SiSe2 (space group P63/mmc) was studied in rVV10 (remark: doubtful), where its electronic density of states near the Fermi level (within about 0.2 eV) equals 0.468 states/eV per atom.

Within HSE06, cubic Co2SnV (space group Fm-3m) is found to have an electronic density of states near the Fermi level (within about 0.2 eV) of 0.297 states/eV per atom, a spin polarization around the Fermi energy of 70.88 % and a highest spin magnetic moment among all atomic sites of 1.399 μB.

tetragonal AuCuSn (space group I4/mmm) (+3% biaxial strain parallel to (001), zero out-of-plane strain) was studied in v2-sregTM, where its electronic density of states near the Fermi level (within about 0.2 eV) equals 0.329 states/eV per atom.

trigonal BaBiMoO6 (space group P312) was studied in WC, where its electronic density of states near the Fermi level (within about 0.2 eV) equals 0.310 states/eV per atom.

Ta2Fe3Ni4 (space group C2/m) was studied in r2SCAN, where its electronic density of states near the Fermi level (within about 0.2 eV) equals 0.690 states/eV per atom, its spin polarization around the Fermi energy equals -42.21 % and its highest spin magnetic moment among all atomic sites equals 2.640 μB.

rhombohedral Sb2Te3 (diantimony tritelluride) (space group R-3m) ((10-10) plane strained biaxially by -0.75%) was studied in OFR2, where its electronic density of states near the Fermi level (within about 0.2 eV) equals 0.299 states/eV per atom.

Within LDA, cubic AgLaPd4 (space group F-43m) is found to have an electronic density of states near the Fermi level (within about 0.2 eV) of 0.744 states/eV per atom.

tetragonal GeIr8 (space group I4/mmm) was studied in r2SCAN, where its electronic density of states near the Fermi level (within about 0.2 eV) equals 1.173 states/eV per atom.

Within optB88-vdW+SOC, tetragonal Cr2GaRu3 (space group P4/mmm) is found to have an electronic density of states near the Fermi level (within about 0.2 eV) of 0.939 states/eV per atom, a highest spin magnetic moment among all atomic sites of 1.536 μB and a magnitude of the largest atomic orbital magnetic moment of 0.021 μB.

Within vdW-DF2, cubic Ni4PdTi (space group F-43m) is found to have an electronic density of states near the Fermi level (within about 0.2 eV) of 1.162 states/eV per atom.

tetragonal Ge2RuTa5 (space group P-4m2) was studied in optB88-vdW, where its electronic density of states near the Fermi level (within about 0.2 eV) equals 0.434 states/eV per atom.

Within r²SCAN-L, hexagonal Co3Ni (space group P-6m2) ((0001) plane strained biaxially by -0.5%) is found to have an electronic density of states near the Fermi level (within about 0.2 eV) of 0.882 states/eV per atom, a ⟨vF⟩ of 3.239 10⁵ m/s, a spin polarization around the Fermi energy of -68.62 %, a highest spin magnetic moment among all atomic sites of 1.727 μB, an elastic strain energy of 1.135 meV/atom and an average in-plane stress (σxx + σyy)/2 (tensile > 0) of -2.375 GPa.

cubic Fe4MnTi (space group F-43m) was studied in r2SCAN (remark: doubtful), where its electronic density of states near the Fermi level (within about 0.2 eV) equals 0.527 states/eV per atom, its spin polarization around the Fermi energy equals 27.41 % and its highest spin magnetic moment among all atomic sites equals 3.631 μB.

BaCuTiH6 (space group F-43m) (-0.5% uniaxial strain along [111]) was studied in PBEsol, where its electronic density of states near the Fermi level (within about 0.2 eV) equals 0.755 states/eV per atom, its spin polarization around the Fermi energy equals 90.92 %, its highest spin magnetic moment among all atomic sites equals 0.815 μB, its elastic strain energy equals -0.965 meV/atom and its uniaxial stress (+ tensile, − compressive) equals 0.338 GPa.

hexagonal AsAuC2Ta4 (space group P-6m2) ((0001) plane strained biaxially by -0.8%) was studied in TM, where its electronic density of states near the Fermi level (within about 0.2 eV) equals 0.420 states/eV per atom, its elastic strain energy equals 1.494 meV/atom and its average in-plane stress (σxx + σyy)/2 (tensile > 0) equals -1.816 GPa.

hexagonal Ir2Ta (space group P6422) was studied in rVV10, where its electronic density of states near the Fermi level (within about 0.2 eV) equals 0.931 states/eV per atom.

Within rVV10, Sn2Se3 (space group R-3m) is found to have an electronic density of states near the Fermi level (within about 0.2 eV) of 0.178 states/eV per atom.

AlB2-type CrB2 (space group P6/mmm) was studied in PBEsol, where its electronic density of states near the Fermi level (within about 0.2 eV) equals 0.850 states/eV per atom, its ⟨vF⟩ equals 2.663 10⁵ m/s, its spin polarization around the Fermi energy equals 57.52 % and its highest spin magnetic moment among all atomic sites equals 0.630 μB. As measured, it has an ordered moment of 0.5 μB (hexagonal C32 (AlB2-type), single crystal, for Cr, neutron scattering).

cubic GeSbTi6 (space group Pm-3) was studied in optB88-vdW, where its electronic density of states near the Fermi level (within about 0.2 eV) equals 1.602 states/eV per atom.

Within HSE06, Sc2TaCo (space group Imm2) (-1% biaxial strain in the (010) plane) is found to have an electronic density of states near the Fermi level (within about 0.2 eV) of 0.460 states/eV per atom, a ⟨vF⟩ of 4.481 10⁵ m/s, an elastic strain energy of 3.333 meV/atom and an average in-plane stress (σxx + σyy)/2 (tensile > 0) of -2.909 GPa.

Within LDA, tetragonal CdGaOY2 (space group P4/mmm) is found to have an electronic density of states near the Fermi level (within about 0.2 eV) of 0.433 states/eV per atom.

rhombohedral CuMo (space group R-3m) was studied in HSE06, where its electronic density of states near the Fermi level (within about 0.2 eV) equals 0.578 states/eV per atom and its ⟨vF⟩ equals 7.333 10⁵ m/s.

Within TASK, rhombohedral As4Te3 (space group R-3m) is found to have an electronic density of states near the Fermi level (within about 0.2 eV) of 0.058 states/eV per atom.

Ta4Rh (space group I4/m) (+1.5% biaxial strain in the (001) plane) was studied in r2SCAN, where its electronic density of states near the Fermi level (within about 0.2 eV) equals 0.707 states/eV per atom, its elastic strain energy equals 7.174 meV/atom and its average in-plane stress (σxx + σyy)/2 (tensile > 0) equals 4.370 GPa.

Pd6PbSb (space group P4/mmm) was studied in WC, where its electronic density of states near the Fermi level (within about 0.2 eV) equals 0.485 states/eV per atom.

Within LDA, hexagonal C2SnTa4Te (space group P-6m2) is found to have an electronic density of states near the Fermi level (within about 0.2 eV) of 0.441 states/eV per atom.

Within MS-B86bl, Pb2CoPO6 (space group Fm-3m) is found to have an electronic density of states near the Fermi level (within about 0.2 eV) of 0.466 states/eV per atom, a spin polarization around the Fermi energy of -91.29 % and a highest spin magnetic moment among all atomic sites of 2.834 μB.

Zr8OsRu (space group P-1) was studied in r2SCAN, where its electronic density of states near the Fermi level (within about 0.2 eV) equals 1.036 states/eV per atom.

cubic AuYZn4 (space group F-43m) (in the unit cell of YRhZn4) was studied in r2SCAN, where its electronic density of states near the Fermi level (within about 0.2 eV) equals 0.516 states/eV per atom.

Within v2-sregTM, cubic BPd6Sc2 (space group Fm-3m) (remark: doubtful: the average over energy may be far from the value at the Fermi level itself, and can even change the other way) is found to have an electronic density of states near the Fermi level (within about 0.2 eV) of 0.706 states/eV per atom.

Within r2SCAN, tetragonal Fe3Ni5 (space group P4/mmm) is found to have an electronic density of states near the Fermi level (within about 0.2 eV) of 0.617 states/eV per atom, a spin polarization around the Fermi energy of -53.73 % and a highest spin magnetic moment among all atomic sites of 3.061 μB.

Within r2SCAN, hexagonal C2SeTiZr4 (space group P-6m2) is found to have an electronic density of states near the Fermi level (within about 0.2 eV) of 0.443 states/eV per atom, a Hill-averaged shear modulus GH of 92.02 GPa, a Young's modulus E in the Hill approximation of 224.8 GPa, a single-crystal elastic constant C11 of 268.7 GPa, a single-crystal elastic constant C12 of 73.93 GPa and a single-crystal elastic constant C13 of 71.84 GPa.